## IrCrTe (Cmcm)
HSE06+D3(BJ) results
density of states within about 0.2 eV of the Fermi energy: 0.224 states/eV per atom

## Ba2ZrPbO6 (Fm-3m), +0.5% uniaxial strain along [111]
MS0 results
E_strain: 0.180 meV per atom
uniaxial tensile stress (negative in compression): 0.935 GPa

## TaLuS4 (C2/c)
SevenNet-0 (machine-learned potential) results
Hill-averaged shear modulus GH: 20.64 GPa
aggregate Young's modulus Y (VRH): 55.14 GPa
Voigt-Reuss-Hill Poisson ratio ν_VRH: 0.336
polycrystalline longitudinal elastic wave velocity vl: 3.639 km/s
vt (polycrystal): 1.810 km/s
Debye temperature ΘD from the average sound velocity: 218.2 K

## CdAg2GeSeSTe2 (Cm)
MACE-MPA-0 (machine-learned potential) results
lowest optical phonon frequency at Γ (imaginary shown as negative): 30.68 cm⁻¹

## Ta2V2CN3 (P3m1)
PBEsol results
ΔEf: -1.02 eV atom⁻¹

## Y3PtAl3Sn2 (P-62m)
MS-B86bl results
density of states within about 0.2 eV of the Fermi energy: 0.494 states/eV per atom

## HgTe (F-43m), at a pressure of 4 GPa
HISS results
calculated min. direct gap: 0.486 eV
measured: HgTe (F-43m) at ambient pressure: band gap = 0 eV (a semimetal, at an unstated temperature)

## Ga3Ta3B (Imm2)
GAM results
density of states within about 0.4 eV of the Fermi energy: 0.354 states/eV per atom

## HfSrO3 (Cmcm), biaxial ε∥ = -1%, (001) plane
r²SCAN results
lattice parameter along the a axis: 8.049 Å
lattice parameter b: 8.144 Å
c lattice constant: 8.247 Å
calculated density: 7.718 g/cc
average nearest-neighbor distance: 2.171 Å
smallest first-neighbour distance of strontium: 2.497 Å
measured: unstrained HfSrO3 (orthorhombic perovskite, Pnma): density = 7.6 g/cm³

## MgBeSe2 (I-42d)
HLE17 results
CBM effective mass: 0.25 m_e

## W2B (I4/mcm), uniaxial strain ∥ [100]: +4.5%, transverse dimensions constant
PET-OMAD-S (machine-learned potential) results
E_strain: 37.04 meV per atom
uniaxial tensile stress (negative in compression): 20.77 GPa

## Sn3AlLu2O6 (C2/m)
r²SCAN results
Debye temperature ΘD from the average sound velocity: 364.7 K

## Zn2La3Ge (Cmmm)
PBEsol+D3(BJ) results
calculated bandgap: 0.00 eV

## CuMgNaSe2 (P2/c)
MACE-MPA-0 (machine-learned potential) results
Hill-averaged shear modulus GH: 7.39 GPa
aggregate Young's modulus Y (VRH): 19.53 GPa
Voigt-Reuss-Hill Poisson ratio ν_VRH: 0.321
polycrystalline longitudinal elastic wave velocity vl: 2.786 km/s
vt (polycrystal): 1.432 km/s
Debye temperature ΘD from the average sound velocity: 163.8 K

## LiPd2Ca2 (Immm)
HSE06 results
calculated bandgap: 0.00 eV

## GeS2 (Fdd2)
r²SCAN results
mean atomic volume: 27.8 A^3/atom
measured: volume = 24.82 Å³/atom (diffraction)

## Si2SeS2 (Cc)
MACE-MPA-0 (machine-learned potential) results
remark: without LO-TO splitting
maximum zone-center phonon frequency (no LO-TO splitting): 507 cm⁻¹

## CuMgKS2 (P2/c), at a pressure of 3 GPa
r²SCAN results
first-shell Mg bond distance (max.): 2.441 Å
relative volume variation: -10.39 %

## GaTl2La3 (P-3m1)
PBEsol results
density of states within about 0.2 eV of the Fermi energy: 0.843 states/eV per atom
Hill-averaged shear modulus GH: 19.94 GPa
aggregate Young's modulus Y (VRH): 53.40 GPa
elastic modulus C11: 90.69 GPa
elastic modulus C12: 42.68 GPa
elastic modulus C13: 32.37 GPa

## Ba2Fe2Rh2BiAs3 (C2)
HSE06 results
mean atomic volume: 21.6 A^3/atom

## VP (P-6m2)
PET-MAD-S 1.6 (machine-learned potential) results
ΔEf: -0.90 eV atom⁻¹
measured: VP (P63/mmc): formation enthalpy = -255.2 kJ/mol (298 K, relative to red phosphorus)

## Ta3Li2 (I4/mmm)
HSE06 results
remark: without LO-TO splitting
maximum zone-center phonon frequency (no LO-TO splitting): 411 cm⁻¹

## Al2BP3 (Imm2), biaxial ε∥ = +2.25%, (001) plane
r²SCAN results
calculated min. direct gap: 1.546 eV

## SbInF6 (R-3)
PET-MAD-S 1.6+D3(BJ) (machine-learned potential) results
bulk elastic modulus: 22 GPa